Computed values

Formula & Space group & System & Theory & Remark & Result & measured \\
\hline
IrIn2 & Fddd & -1.5% uniaxial strain along [100] & HSE06 & - & average volume per atom 20 Å³/atom & - \\
orthorhombic LaMnRuP$_2$ & F222, #22 & - & SevenNet-l3i5 (machine-learned potential) & - & average volume per atom 17 Å³/atom & - \\
rhombohedral Sc$_4$Ir$_2$Mg & R$\bar{3}$m, #166 & - & PET-OMAD-S (machine-learned potential) & - & softest optical mode frequency at q = 0 (negative if unstable) 79.60 cm⁻¹ & - \\
Ti2Si2O7 & C2/m & +2.25% uniaxial strain along [010], other dimensions held & LDA & - & near-Fermi-level density of states (DOS, window half-width ≈ 0.4 eV) 0.564 states/eV per atom; spin polarization ratio near the Fermi energy 51.51 %; maximum atom-resolved spin moment 0.715 μ_B & - \\
rhombohedral Ba$_6$Ni$_5$O$_{15}$ & R32, #155 & - & PBEsol & - & average volume per atom 14 Å³/atom & - \\
orthorhombic KAlSeTe & P222$_1$, #17 & - & LAK & doubtful: it includes the strain energy of another functional's geometry & E$_f$ -1.0 eV atom⁻¹ & - \\
C24H18N6 & P-1 & +2.4% biaxial strain in the (010) plane & r²SCAN+D3(BJ) & - & average volume per atom 10 Å³/atom & unstrained C24H18N6 (P-1): volume 10.20 Å³/atom (298 K, diffraction) \\
hexagonal NbNiAs & P$\bar{6}$2m, #189 & - & PBEsol & - & E$_f$ -0.6 eV atom⁻¹ & - \\
Ta3NbO5 & Cm & on the lattice of Ta3NbN5 & r2SCAN & - & near-Fermi-level density of states (DOS, window half-width ≈ 0.2 eV) 0.310 states/eV per atom & - \\
alpha-oxygen (O) & - & -4.5% equibiaxial strain in (100) & MN15-L & - & maximum atom-resolved spin moment 0.840 μ_B & - \\
cubic CuHf & Pm$\bar{3}$m, #221 & - & MACE-MPA-0 (machine-learned potential) & - & VRH shear modulus G 46.02 GPa; Hill-averaged Young's modulus 122.5 GPa; second-order elastic constant C$_{11}$ 153.9 GPa; second-order elastic constant C$_{12}$ 104.0 GPa; second-order elastic constant C$_{44}$ 69.30 GPa; ν (Hill average) 0.331 & - \\
Cr2GaN & R3m & spins ferromagnetic & PBEsol+SOC & - & near-Fermi-level density of states (DOS, window half-width ≈ 0.4 eV) 1.036 states/eV per atom; maximum atom-resolved spin moment 0.298 μ_B; maximum on-site orbital magnetic moment (absolute value) 0.002 μ_B & Cr2GaN (P63/mmc): ordered moment 1.56 μB (for Cr, 6 K, neutron powder diffraction) \\